First-principles data

When B1 NaBr is calculated with DFT (r2SCAN), the volume is 26.1 Å³ per atom. Experiment gives it a volume of 26.65 Å³/atom (305 K, diffraction).